DFT results

Task: estimate the PBEsol result for B$_4$NPAs$_2$ (space group P$\bar{4}$2m).
Answer: theoretical E$_g$ 0.26 eV

Task: estimate the SCAN result for vacancy-ordered double perovskite cesium chloroplatinate (-0.5% strain applied along the [111] axis).
Answer: theoretical E$_g$ 2.41 eV
In experiments on unstrained Cs2PtCl6 (Fm-3m), the optical gap is 2.16 eV (powder).

Task: estimate the PBE result for ordered Mg$_{0.5}$Cd$_{0.5}$Se (space group P3m1) (using the MgCdS$_2$ cell parameters).
Answer: theoretical E$_g$ 1.69 eV

Task: estimate the GW (G₀W₀@PBEsol) result for CsKNiF$_6$ (space group F$\bar{4}$3m).
Answer: theoretical E$_g$ 5.28 eV